Simulation summary

Task: estimate the PET-MAD-S 1.6 (machine-learned potential) result for Ag2FBr (space group Pmmn).
Answer: cell volume per atom 19.3 A^3/atom

Task: estimate the PW91 result for bcc elemental potassium.
Answer: cell volume per atom 73.5 A^3/atom
Experiment gives it a volume of 72.23 Å³/atom (78 K, diffraction).

Task: estimate the GGA-PBEsol result for Pb$_3$ZrTi$_2$O$_9$ (space group Cm, no. 8) (+1% (001) biaxial strain).
Answer: cell volume per atom 13.3 A^3/atom

Q: What does GGA-PBEsol give for Cr$_2$CN (space group R$\bar{3}$m, no. 166) (spin-polarized, FM)?
A: The cell volume per atom is 8.3 A^3/atom.

Q: What does GGA-PBE give for rock-salt titanium(III) nitride?
A: The cell volume per atom is 9.6 A^3/atom.
In experiments on it, the volume is 9.49 Å³/atom (diffraction).

Task: estimate the r²SCAN result for zircon thorium orthogermanate (-3% [100] uniaxial strain).
Answer: cell volume per atom 14.1 A^3/atom
In experiments on unstrained ThGeO4 (I41/amd), the volume is 14.24 Å³/atom (diffraction).

Q: What does GGA-PBEsol give for Li$_2$PbSi (space group P6$_3$/mmc, no. 194) (at 2 GPa)?
A: The cell volume per atom is 20.5 A^3/atom.

Q: What does r²SCAN give for ZrTa$_3$Nb$_4$N$_8$ (space group P3m1, no. 156) (+1.5% (0001) biaxial strain)?
A: The cell volume per atom is 11.0 A^3/atom.

Q: What does r2SCAN+rVV10 give for Sn$_4$SSe$_2$Te (space group Pm, no. 6)?
A: The cell volume per atom is 28.1 A^3/atom.

Q: What does LDA give for 3R-NbS2 (space group R3m)?
A: The cell volume per atom is 18.0 A^3/atom.

Q: What does LDA give for Pb$_2$TiSnO$_6$ (space group Fm$\bar{3}$m, no. 225)?
A: The cell volume per atom is 12.4 A^3/atom.

Task: estimate the GGA-PBEsol result for TiTaAl2 (space group Cmmm).
Answer: cell volume per atom 16.0 A^3/atom